{"formula": "β-Ca₂SiO₄", "sg": "P2₁/c", "measured": "bulk modulus 103 GPa (powder)", "xc": "r2SCAN, Reuss's bound at 300 K", "Reuss bulk modulus K_R at room temperature (r2SCAN) [GPa]": 101.7}
{"formula": "CuAlTe2", "sg": "I-42d", "xc": "r2SCAN, Reuss's bound at 300 K", "Reuss bulk modulus K_R at room temperature (r2SCAN) [GPa]": 53.9}
{"formula": "chalcopyrite ZnSiP₂", "measured": "bulk modulus 97.5 GPa (powder)", "xc": "r2SCAN, Reuss's bound at 300 K", "Reuss bulk modulus K_R at room temperature (r2SCAN) [GPa]": 91.1}
{"formula": "CsCl-type TaMo", "xc": "r2SCAN, Reuss's bound at 300 K", "Reuss bulk modulus K_R at room temperature (r2SCAN) [GPa]": 233.8}